Calculated properties

PBE predicts that TlAgTe [Pnma] has a ρ_calc of 8.38 g/cm3, a decomposition energy ΔE_d (compound minus competing phases) of -13 meV/atom and a cohesive energy per atom of 2.53 eV atom⁻¹.
an optimally tuned hybrid with spin-orbit coupling predicts that GeSi2O6 [P43212] has a computed band gap E_g of 9.0 eV.
r²SCAN+rVV10 predicts that rhombohedral yttrium oxychloride has a net magnetic moment μ of 0.0 μ_B/atom.
a fit to the RPA's screening (on r²SCAN's bands) gives calcium sulfate (CaSO4) [I41/amd] an inverse screening length of 1.48 Å⁻¹.
HSE06 gives LiTl2AlF6 [P4/mmm] a computed minimum direct band gap of 5.06 eV.
r2SCAN predicts that CaBi3O4Te2 [Amm2] has a ρ_calc of 7.82 g/cm3, a decomposition energy ΔE_d (compound minus competing phases) of 41 meV/atom, a cohesive energy per atom of 3.84 eV atom⁻¹ and a DOS at the Fermi level of 0.25 per eV per atom.
r²SCAN+rVV10 predicts that PaUO4Cl2 [P-1] has a largest atom-resolved magnetic moment of 0.84 μ_B, a spontaneous magnetization of 0.00 T and a lowest energy among non-FM spin configurations, referenced to FM of -2 meV per magnetic atom.
r2SCAN predicts that LiNi2AlO6 [P-31m] (no spin) has a computed band gap E_g of 1.8 eV.
r2SCAN gives ScCuSi [Pnma] a compression modulus of 121 GPa.
r2SCAN gives Sc3Pt3AlSi2 [P-62m] a volume of 16 Å³/atom.
PBEsol+DMFT at 600 K with a fixed double counting gives ZrTi2Cr3Ge3 [Amm2] (double counting: fixed, kelvin: 600) a spectral weight on magnetic ions normalised to the total at the poorer edge of the DMFT energy gap, assigned 0 if there is no gap or a broad band sets it of 0.0 %.
r²SCAN+rVV10 gives Li2SiTeO6 [R3] a volume of 10 Å³/atom.
r²SCANh predicts that AuScO2 [R-3m] has a computed band gap E_g of 2.9 eV.
r2SCAN predicts that thallium oxychloride (TlOCl) [Pmmn] has a net magnetic moment μ of 0.0 μ_B/atom.
r²SCAN+U predicts that Ca2Ni3F12 [P312] (remark: the magnetic order is undecided) has a largest atom-resolved magnetic moment of 1.75 μ_B, a spontaneous magnetization of 0.21 T and a lowest energy among non-FM spin configurations, referenced to FM of 0.0 meV per magnetic atom.
r2SCAN gives TiTa2Ge2 [P4/mbm] (spin polarization neglected) a ρ_calc of 11.36 g/cm3, a cohesive energy per atom of 6.15 eV atom⁻¹ and a DOS at the Fermi level of 0.262 per eV per atom.
r2SCAN predicts that LiMn4O5 [C2/m] has a formation energy of -2.0 eV atom⁻¹.
r²SCAN+rVV10 gives TlCuHfTe3 [P21/m] a ρ_calc of 7.94 g/cm3, a decomposition energy ΔE_d (compound minus competing phases) of -2 meV/atom and a cohesive energy per atom of 4.07 eV atom⁻¹.
r²SCAN+rVV10 gives Th3Ni3Sb4 [I-43d] a computed band gap E_g of 0.8 eV.
r²SCAN+rVV10 predicts that KCu3Te3 [Immm] has a formation energy of -0.4 eV atom⁻¹.
PBE gives Zr2Ir2Pt4B [I4/mmm] a net magnetic moment μ of 0.0 μ_B/atom.
r2SCAN gives chromium nitride (CrN) [I4/mmm] a volume of 13 Å³/atom. Measurements on CrN (Fm-3m) find a volume of 8.92 Å³/atom (diffraction).
rev-vdW-DF2 gives HP3-silicon disulfide a ρ_calc of 2.35 g/cm3 and a decomposition energy ΔE_d (compound minus competing phases) of -408 meV/atom. In experiments on SiS2 (Ibam), the density is 2 g/cm³.
r²SCAN+U predicts that Cs2CoPdF6 [R-3m] has a largest atom-resolved magnetic moment of 2.64 μ_B, a spontaneous magnetization of 0.14 T and a lowest energy among non-FM spin configurations, referenced to FM of -62 meV per magnetic atom.
PBEsol+DMFT at 600 K with a fixed double counting, paramagnetic predicts that FeAu3Cl6 [P-31m] (double counting: fixed, kelvin: 600) has a largest long-time local moment (z component, paramagnetic DMFT) of 3.6 μ_B and a largest instantaneous local magnetic moment along one axis from DMFT of 3.65 μ_B.
PBE predicts that GdScN2 [R-3m] has a largest atom-resolved magnetic moment of 6.82 μ_B, a spontaneous magnetization of 1.52 T, an absolute value of the spin polarization at E_F of 88 % and a lowest energy among non-FM spin configurations, referenced to FM of 1 meV per magnetic atom.
r2SCAN gives NaMoS2 [P-1] (gap: HSE06, wavelength: 589, thickness: 500) a computed Kane energy at the minimum direct band gap of 0.23 eV.
r²SCAN+U predicts that Sr2NiRhO6 [Fm-3m] has a ρ_calc of 5.98 g/cm3 and a decomposition energy ΔE_d (compound minus competing phases) of 6 meV/atom.
r2SCAN gives LaNi3B2 [P6/mmm] (no spin) a rigidity modulus of 60 GPa and an E-modulus of 161 GPa.
r2SCAN gives silver chloride (AgCl) [R3m] a formation energy of -0.6 eV atom⁻¹. Experiment gives AgCl (cubic, Fm-3m) a formation enthalpy of -127 kJ/mol (298 K).
r2SCAN predicts that KCuF4 [P21/m] has a net magnetic moment μ of 0.3 μ_B/atom.
r²SCAN with independent particles and HSE06's gap gives NaBO2 [R-3c] (gap: HSE06, wavelength: 589, thickness: 500) a spread of the absorption onset energy E_onset between polarisations of 0.20 eV, an absorption coefficient at 589 nm of 0.00 per μm, an electronic contribution to the relative permittivity at the independent-particle level of 2.37 and a V-number of 70.1.